Simulation summary

GaAl7P8 (space group P3m1); HSE; theoretical energy band gap 2.50 eV
Cd₂Nb (space group P6/mmm, #191); HISS+SOC; theoretical energy band gap 0.00 eV
In2Al2N3P (space group Cm); r²SCAN (remark: doubtful: the gap is so narrow that the bands may be crossed or inverted); theoretical energy band gap 0.10 eV
CdN₆ (space group C2, #5); HISS+SOC; theoretical energy band gap 4.76 eV
Cu₃MgS₂Te₂ (space group R3m, #160); rev-vdW-DF2; theoretical energy band gap 0.00 eV
ferrous oxide (space group Cmc2₁, #36), in the unit cell of CoO; HSEsol (remark: doubtful); theoretical energy band gap 0.95 eV
Rh3PtGa2 (space group P2/m); HISS; theoretical energy band gap 0.00 eV
Ir₅W₃ (space group Amm2, #38); HSE; theoretical energy band gap 0.00 eV
K2AlGaTe4 (space group I-42m); LDA; theoretical energy band gap 0.87 eV
GaInMgTe₄ (space group I4̄, #82); HSE; theoretical energy band gap 2.11 eV
Co2P2O7 (space group C2/m); r2SCANh; theoretical energy band gap 3.35 eV
Zn₄PbSe₂Te₃ (space group R3m, #160); GGA-PBEsol; theoretical energy band gap 0.39 eV
Zn₃MgO₄ (space group P4̄m2, #115); HSE; theoretical energy band gap 2.79 eV [measured: Zn3MgO4 (alloy, P63mc): band gap 3.83 eV (film, optical absorption)]
Sn₄AgAu (space group P4/mmm, #123); HSE; theoretical energy band gap 0.00 eV
RuNaF₆ (space group R3̄, #148), +0.5% (0001) biaxial strain; HSE (remark: doubtful: it relaxed to a cell whose proportions differ from the given one's by over 8%); theoretical energy band gap 3.78 eV
HgCd₄Se₂Te₃ (space group Imm2, #44); r2SCAN+rVV10; theoretical energy band gap 0.56 eV
LiTaOsGe (space group F-43m), on the lattice of LiTaOsSi; r²SCAN; theoretical energy band gap 0.78 eV
Hg5SSe4 (space group I-4m2); SOGGA; theoretical energy band gap 0.00 eV
Lu₂TeH₄ (space group R3̄m, #166); ωB97X; theoretical energy band gap 6.01 eV
GaZr₂C (space group C2/m, #12); HSE; theoretical energy band gap 0.00 eV
Cu₂Au₃Zr₃ (space group P6̄2m, #189); WC; theoretical energy band gap 0.00 eV
Ni₃MoNb₂Ti₆ (space group Cmmm, #65); LDA; theoretical energy band gap 0.00 eV
AlK₃P₂ (space group Ibam, #72), +2.4% biaxial (001) strain at constant perpendicular cell length; DSH; theoretical energy band gap 1.83 eV
Al3P2N (space group P-4m2); r2SCAN0; theoretical energy band gap 3.07 eV